How well do first-principles methods describe AgZnPS4 (Pna21)?

### Volume
| source | value | notes |
|---|---|---|
| r²SCAN | 20.93 Å³/atom | calculated |
| HSE06 | 21.35 Å³/atom | calculated |
| lab | 20.59 Å³/atom | diffraction |

### Density
| source | value | notes |
|---|---|---|
| r²SCAN | 3.77 g/cm³ | calculated |
| HSE06 | 3.69 g/cm³ | calculated |
| lab | 3.829 g/cm³ | orthorhombic, calculated from X-ray cell |

### Band gap
| source | value | notes |
|---|---|---|
| HSE06 | 3.40 eV | calculated |
| TASK | 3.23 eV | calculated |
| r²SCAN | 2.64 eV | calculated |
| lab | 2.76 eV | optical gap, at an unstated temperature |